DFT results

Compound & Symmetry & Case & experimental value & Method & Remark & Result \\
\hline
GaCd$_2$CuTe$_4$ & I$\bar{4}$2m, tetragonal & - & - & r²SCAN & - & calculated density 5.79 g/cm3; energy relative to the most stable decomposition products 25 meV per atom; E$_{coh}$ per atom 2.68 eV per atom \\
LaF$_3$ & P6$_3$/mmc, hexagonal & - & - & a fit to the RPA's screening (on r2SCAN's bands) & - & inverse screening radius 1.48 Å⁻¹ \\
GaEr$_4$S$_2$ & Cmcm, orthorhombic & - & - & r2SCAN, harmonic & - & lowest zone-center optical phonon frequency from r2SCAN (imaginary modes shown as negative) 20 cm^-1; highest optical phonon frequency at the Gamma point calculated with r2SCAN without LO/TO splitting 311 cm^-1; minimum r2SCAN phonon frequency at cell-doubling zone-boundary points (negative if imaginary) 18 cm^-1; largest imaginary phonon frequency (r2SCAN, given as negative, 0 if none) 0 cm^-1; r²SCAN maximum phonon frequency ω$_{max}$ 313 cm^-1; r2SCAN phonon frequency averaged over all modes 156 cm^-1 \\
KCaBi & P4/nmm & - & - & a calculation of effective masses (r2SCAN on HSE06's structure, without spin-orbit coupling) & - & mean hole effective mass m$_h$* 2.32 m₀; minimum eigenvalue of the hole effective-mass tensor 1.75 m₀; largest principal effective mass of holes 6.82 m₀; hole density-of-states effective mass 6.51 m₀; energy separation to the next band at the valence band maximum 0.37 eV; closest approach in energy of the top valence band to the next lower band around the VBM 0.09 eV \\
Hf$_4$N$_3$ & R3m, rhombohedral & (10$\bar{1}$1) surface plane & - & r²SCAN & - & E$_{surf}$ 2.03 J m⁻² \\
In$_6$Se$_7$ & P2$_1$/m, monoclinic & - & - & r2SCAN, without spin-orbit coupling, averaged at 300 K, over all directions & - & mean hole effective mass m$_h$* 0.44 m₀ \\
4H-MnBaO$_3$ & P6$_3$/mmc, hexagonal & - & - & r2SCAN+U & - & mean free path at which the normalized cumulative κ$_{ph}$ reaches 0.5 at 300 K in r²SCAN+U BTE calculations 47.8 nm; four-phonon contribution to the total scattering rate of heat-carrying phonons at 300 K (BTE, r2SCAN+U) 5.4 % \\
Y$_2$RaO$_2$ & I4/mmm, tetragonal & (103) surface plane & - & r2SCAN+rVV10 & - & E$_{vac}$ − E$_F$ 2.72 eV \\
Nb$_2$TiC$_2$ & R$\bar{3}$m, rhombohedral & - & - & a learned potential, Reuss's bound at 300 K, on a structure that the potential relaxed and DFT didn't & - & Reuss bulk modulus at 300 K from a machine-learning interatomic potential 232.8 GPa \\
Ta$_4$Li$_2$O$_{11}$ & R$\bar{3}$c, rhombohedral & - & - & r²SCAN & - & K$_0$ 170 GPa \\
CuY$_5$Te$_4$ & I4/m, tetragonal & - & - & Boltzmann equation in the hybrid HSE06 & - & relative weight of the Wigner coherence term in κ$_{lat}$ at 300 K (BTE with the HSE06 hybrid functional) 3.57 %; HSE06 mean relative line width of the phonon modes at 300 K from the Peierls-Boltzmann equation 1.18 % \\
Mg4CdSe5 & R3m & (11-20) surface & - & r²SCAN & - & ionisation energy 6.18 eV \\
ZnAlCrO4 & P4122 & temperature: 300 & - & Boltzmann equation in r2SCAN+U & - & mean phonon Γ/ω at 300 K (r2SCAN+U BTE) 0.68 %; proportion of κ$_{lat}$ due to intermode phonon tunnelling at 300 K (Boltzmann transport, r²SCAN+U) 1.58 % \\
NbNaS$_2$ & P6$_3$/mmc, hexagonal & temperature: 300, grain: 20, mass of: Na, mass: 63.5 & - & Boltzmann equation in r2SCAN, with Na's mass set to 63.5 & - & direction-averaged κ$_L$ (20 nm grains, 300 K, r²SCAN phonon BTE, one element's mass changed) 4.62 W m-1 K-1 \\
GaMnCuS$_3$ & Cm, monoclinic & - & - & r²SCAN & without scattering by spins & phononic thermal conductivity κ$_{ph}$ parallel to the crystallographic a axis at 300 K from the BTE at the r2SCAN level 7.09 W m-1 K-1; κ$_{lat}$,b (300 K, BTE, r2SCAN) 8.54 W m-1 K-1; κ$_{ph}$ ∥ c (300 K, BTE, r2SCAN) 7.17 W m-1 K-1; r2SCAN-BTE orientationally averaged lattice thermal conductivity at 300 K in the isotopically pure limit 7.72 W m-1 K-1; maximum directional lattice thermal conductivity at 300 K from the Boltzmann transport equation with r2SCAN 8.54 W m-1 K-1 \\
Zn$_2$MgSe$_3$ & Cmc2$_1$, orthorhombic & temperature: 900, bands: hse06, carriers: electrons, doping: 19 & - & strained cells' levels (r2SCAN, without spin-orbit coupling) & - & conduction-band deformation potential 5.3 eV \\
Al$_2$SrSiO$_3$N$_2$ & P2$_1$2$_1$2$_1$, orthorhombic & - & - & r2SCAN's bands fitted to HSE06's (with spin-orbit coupling) & - & HSE06+SOC band gap of the bands used 5.29 eV \\
SnHf$_3$ & P6$_3$/mmc, hexagonal & - & - & r²SCAN & - & calculated density 12.65 g/cm3; energy relative to the most stable decomposition products 36 meV per atom; E$_{coh}$ per atom 5.84 eV per atom; electronic density of states at the Fermi level N(E$_F$) 0.68 per eV per atom \\
BiGa$_2$Sb & I$\bar{4}$2d, tetragonal & (101) surface plane & - & GGA-PBEsol & - & E$_{surf}$ 0.54 J m⁻² \\
SnSb$_2$Te$_3$ & P$\bar{3}$m1, trigonal & - & - & r2SCAN+rVV10 & - & atomic volume 31.9 A^3/atom \\
Sb4Te2Se & R-3m & - & - & r2SCAN+D4 & - & calculated density 6.21 g/cm3; energy relative to the most stable decomposition products 9 meV per atom; electronic density of states at the Fermi level N(E$_F$) 0.01 per eV per atom \\
Te$_2$O$_3$F$_2$ & P$\bar{1}$, triclinic & - & - & HSE & - & calculated minimum direct band gap 4.82 eV \\
AlGa$_4$Ir & I4/mcm, tetragonal & (310) surface plane & - & r²SCAN & - & E$_{surf}$ 1.10 J m⁻² \\
Mg$_2$GeSiN$_4$ & Pmn2$_1$, orthorhombic & - & - & r2SCAN's bands fitted to HSE06's (with spin-orbit coupling) & - & HSE06+SOC band gap of the bands used 3.96 eV \\
ScCs$_6$S$_4$ & P6$_3$mc, hexagonal & - & - & r2SCAN+rVV10 & - & highest magnetic moment on any atom 0.05 μB; saturation magnetic polarisation J$_s$ 0.00 T; abs(P(E$_F$)) 0.00 % \\
PdSnF6 & R-3 & temperature: 300 & - & HSE & without scattering by spins & BTE-calculated κ$_{latt}$ in the direction of easiest heat flow at 300 K (DFT-HSE06) 4.30 W m-1 K-1; mean phonon thermal conductivity κ$_{ph}$ at 300 K for isotopically pure material (Boltzmann transport, HSE06) 3.55 W m-1 K-1; lattice thermal conductivity along the a axis at 300 K from the Boltzmann transport equation with HSE06 3.16 W m-1 K-1; κ$_{lat}$ along the b axis at 300 K from the phonon Boltzmann equation in HSE06 3.16 W m-1 K-1; κ$_L$,c (300 K, BTE, HSE06) 4.30 W m-1 K-1 \\
AlMo$_2$C MAX phase & P6$_3$/mmc, hexagonal & - & - & anisotropic Eliashberg theory in r2SCAN & - & superconducting transition temperature from anisotropic Eliashberg theory in r2SCAN, including any correction for spin-orbit coupling 0.4 K \\
PrZnSbO & P4/nmm & - & - & HSE & 4f levels left out & calculated E$_g$ 0.75 eV \\
CaCrO4 & I41/amd & - & volume = 13.89 Å³/atom (diffraction) & r²SCAN & - & atomic volume 13.6 A^3/atom \\
InZnAsTe & R3m, rhombohedral & - & - & Boltzmann equation in r2SCAN & - & fraction of the phonon thermal conductivity carried by interband tunneling at 300 K (r2SCAN BTE) 0.53 %; κ$_L$ anisotropy (max/min) at 300 K from the r²SCAN phonon BTE 1.25; r2SCAN BTE phonon thermal conductivity κ$_{ph}$ in the direction of poorest heat conduction at 300 K 10.14 W m-1 K-1; average phonon broadening relative to mode frequency at 300 K from the BTE with the r2SCAN functional 1.53 %; direction-averaged lattice contribution to the thermal conductivity at 300 K from Boltzmann transport theory at the r2SCAN level 11.80 W m-1 K-1 \\
CdAu$_3$ & Pm$\bar{3}$m, cubic & - & CdAu3 (P4/mmm): volume = 17.46 Å³/atom (diffraction) & r²SCAN & - & atomic volume 18.1 A^3/atom \\
LaTiOSe2 & C2/m & - & - & r²SCAN & - & highest magnetic moment on any atom 0.73 μB; saturation magnetic polarisation J$_s$ 0.00 T; energy advantage of parallel spin alignment over the best alternative arrangement -5 meV per magnetic atom \\